Q: What does DFT-r2SCAN give for lanthanum gallium oxide (LaGaO3) (Pm-3m, no. 221)?
A: The bulk modulus B0 is 200 GPa.
In experiments on LaGaO3 (Pnma), the bulk modulus is 172 GPa (isothermal equation of state from diffraction to 2.2 GPa).

Task: estimate the Boltzmann equation in r²SCAN+rVV10 result for wurtzite-kesterite AZTS (temperature: 300).
Answer: Tr(κL)/3 at 300 K from DFT (r2SCAN) and the Boltzmann transport equation 0.65 W/(m K), lattice thermal conductivity along the least conductive direction at 300 K (BTE, r2SCAN) 0.62 W/(m K), κL anisotropy (max/min) at 300 K from the r²SCAN phonon BTE 1.11, mean relative phonon linewidth at 300 K (dispersion-corrected r2SCAN) 3.5 % and fractional contribution of intermode tunnelling to κph at T = 300 K from the phonon Boltzmann equation in r2SCAN 18.25 %

Task: estimate the DFT-r2SCAN result for a (100) slab of ReTi5Zr3 (P1, no. 1).
Answer: surface energy 1.76 J/m²

Q: What does SCAN give for niobium(V) oxynitride (NbON) (I41md, no. 109)?
A: The computed bandgap energy is 1.43 eV.
Experimentally, NbON (P21/c) has an optical gap of 2.1 eV (at an unstated temperature, on a film).